DFT results

WReS3Se (P3m1)
functional: MACE-MPA-0 (machine-learned potential)
remark: doubtful: it includes the strain energy of another functional's geometry
formation energy from the elements: -0.46 eV atom⁻¹

GeSb2Se2Te2 (I-4m2, No. 119)
functional: SevenNet-l3i5 (machine-learned potential)
formation energy from the elements: -0.10 eV atom⁻¹

thortveitite-type In2Ge2O7 (C2/m)
functional: rSCAN
average electron effective mass: 0.25 mₑ

ZrMg3 (Pm-3m, No. 221), on the lattice of ZrCd3
functional: GGA-PBE
average nearest-neighbor distance ⟨dNN⟩: 3.131 Å
Mg-site bond length averaged over the 12 nearest neighbours: 3.131 Å

Ce3ZrO8 (P4/mmm, No. 123), started as P4/mmm
functional: PBE+U
computed energy band gap: 2.26 eV

HfSiC2 (R3m), at 6 GPa
functional: GGA-PBE
volume strain εV: -3.428 %

CrN (I4/mmm, No. 139)
functional: GGA-PBE
lattice constant a: 2.931 Å
unit cell dimension c: 4.117 Å
crystal density: 6.199 g cm⁻³
average nearest-neighbor distance ⟨dNN⟩: 2.058 Å
measured: CrN (B1, Fm-3m): density 6.1 g/cm³ (X-ray density)

PF5 (P63/mmc, No. 194), +6.75% shear strain between [1-100] and [0001]
functional: PBEsol+D3(BJ)
remark: doubtful
hole effective mass (harmonic mean over directions): 7.779 mₑ

As2S3, 2D sheet, -1% uniaxial strain in its plane, at right angles to a shortest lattice vector
functional: GGA-PBEsol
lattice constant a: 4.160 Å
lattice parameter b: 11.28 Å
average nearest-neighbor distance ⟨dNN⟩: 2.268 Å
thickness excluding van der Waals radii: 2.672 Å
minimum first-shell coordination distance d_min of S: 2.259 Å
longest S–X distance (X = first-shell neighbor): 2.305 Å

In2PAs (P-4m2), -3% biaxial strain in the (001) plane
functional: GGA-PBE
frequency of the lowest Γ-point optical mode (negative values denote imaginary frequencies): 53.62 cm^-1

Cs2SnPbCl3Br3 (Pm), at 4.5 GPa
functional: HSE06@PBE
computed energy band gap: 1.73 eV

LiZnP (F-43m)
functional: PBEsol+D3
atomic volume: 14.9 Å^3/atom
measured: volume 16.08 Å³/atom (diffraction)